AgFeBO3 [No. 2] was studied in PBE+U, where its largest spin moment on one atom equals 3.730 μB. Within r²SCAN, Mn4V3PbO12 [No. 148] is found to have a largest spin moment on one atom of 4.330 μB. Within WC, LaBi2FeO6 [No. 146] is found to have a largest spin moment on one atom of 3.738 μB. Within r²SCAN, CaIrO3-type sodium nickel fluoride is found to have a largest spin moment on one atom of 1.762 μB. In experiments on NaNiF3 (orthorhombic, Pnma), the ordered moment is 2 μB (for Ni, 4.2 K). Cu2SeSO8 [No. 38] was studied in HSE, where its largest spin moment on one atom equals 0.814 μB. Within PBE+rVV10L+U, Co3Sn2S2 [No. 166] (-0.5% biaxial strain in the (0001) plane) is found to have a largest spin moment on one atom of 1.158 μB. Measurements on Co3Sn2S2 (R-3m) find an ordered moment of 0.28 μB (for Co, roughly, at 8 K, by neutron diffraction, on co-aligned single crystals). Within r²SCAN, La4FeZnO8 [No. 1] is found to have a largest spin moment on one atom of 3.570 μB. Within LDA, vanadium monoselenide [No. 63] is found to have a largest spin moment on one atom of 1.811 μB. Cs2FeP2O7 [No. 9] was studied in r²SCAN, where its largest spin moment on one atom equals 3.650 μB. Within r²SCAN, Ni6CuO8 [Fm-3m] is found to have a largest spin moment on one atom of 1.610 μB. LiFeC2O6 [No. 155] (+0.75% uniaxial strain along [0001]) was studied in PBE+U, where its largest spin moment on one atom equals 4.220 μB. Within GGA-PBE, MoMnPb4 [P6222] is found to have a largest spin moment on one atom of 3.440 μB. V3Fe2Cd6Al2 [No. 217] was studied in GGA-PBE, where its largest spin moment on one atom equals 2.340 μB. Ca2FeTaO6 [P4/mmm] was studied in HSE03, where its largest spin moment on one atom equals 4.252 μB. cubic perovskite lanthanum ferrite (at 7.5 GPa) was studied in HSEsol (remark: doubtful), where its largest spin moment on one atom equals 4.240 μB. In the lab, LaFeO3 (orthorhombic perovskite, Pnma) at ambient pressure shows an ordered moment of 4.6 μB (for Fe). Within HSE, VNbO4 [No. 65] is found to have a largest spin moment on one atom of 1.508 μB.